Calculated properties

| Compound | Symmetry | Case | Functional | Result | experiment |
|---|---|---|---|---|---|
| Al$_{5}$PAsSb$_{3}$ | No. 44 | - | GW (G0W0 from PBEsol) | calculated direct gap E$_{g}$,dir 1.573 eV | - |
| Cd3Hg2Se5 | I-4m2 | +1% uniaxial strain along [100] | HSE | calculated direct gap E$_{g}$,dir 0.700 eV; E$_{strain}$ 0.420 meV atom⁻¹; applied uniaxial stress (σ > 0 for tension) 0.464 GPa | - |
| β-cristobalite SiO$_{2}$ | No. 122 | +1% uniaxial strain along [100] | HSE | calculated direct gap E$_{g}$,dir 7.533 eV | unstrained SiO2 (P42/mnm): optical gap = 8.75 eV (single crystal, 290 K, optical absorption threshold) |
| SiC | Imm2 | - | SCAN | calculated direct gap E$_{g}$,dir 1.919 eV | SiC (cubic, F-43m): smallest direct gap = 6.0 eV (300 K) |